First-principles data

crystal, space group, functional, cell volume per atom [Å3/atom], observed
GeW₂O₆, C2/c, r²SCAN+U, 12, -
PtAlO₂, R3̄m, r2SCAN meta-GGA, 10, -
CaMnGe, Pnma, r2SCAN meta-GGA, 21, CaMnGe (P4/nmm): volume = 21.53 Å³/atom (diffraction)
Bi₂Nb₃Te₅, R3m, r²SCAN+rVV10, 25, -
RuOsIr₄Zn₂Ga₄Ge₄, Pnn2, r2SCAN meta-GGA, 15, -
NaAgPa₂N₄, P3̄m1, HSE06 hybrid DFT, 16, -
Ti8ON4, P-4m2, r2SCAN meta-GGA, 12, -
AgCuO₃, Cc, HSE06 hybrid DFT, 11, -
Ba₃GeO, Pm3̄m, r²SCAN+rVV10, 31, -
SnGeO₄, P2₁/c, r2SCAN meta-GGA, 11, -
CeV4O12, I41/acd, r2SCAN meta-GGA, 15, -
rocksalt YTe, -, r2SCAN meta-GGA, 29, volume = 28.57 Å³/atom (diffraction)
Y₂ThGe₄Si₈O₄, R3̄m, r2SCAN meta-GGA, 19, -
Y₂Cr₃O₁₂, C222, r2SCAN meta-GGA, 17, -
WPt2, Immm, r2SCAN meta-GGA, 15, -
MgBe₃NOF₉, P3c1, r²SCAN+rVV10, 11, -
RbWSbO6, P4122, r2SCAN meta-GGA, 15, -
AgCu₂TaTeSe₃, Cm, r2SCAN meta-GGA, 26, -
V₆Si₅, Ibam, r2SCAN meta-GGA, 13, volume = 13.22 Å³/atom (diffraction)
K4PbGe3, I-4, r2SCAN meta-GGA, 34, -
Ba₂CaMg₂As₂F₄, I4/mmm, r2SCAN meta-GGA, 20, -
Ti₂SnO₆, C2/m, B3LYP, 12, -
cubic Sc2O3, Ia-3, r²SCAN0, 12, volume = 11.96 Å³/atom (diffraction)
LiAg2VS4, Pmn21, r2SCAN meta-GGA, 22, -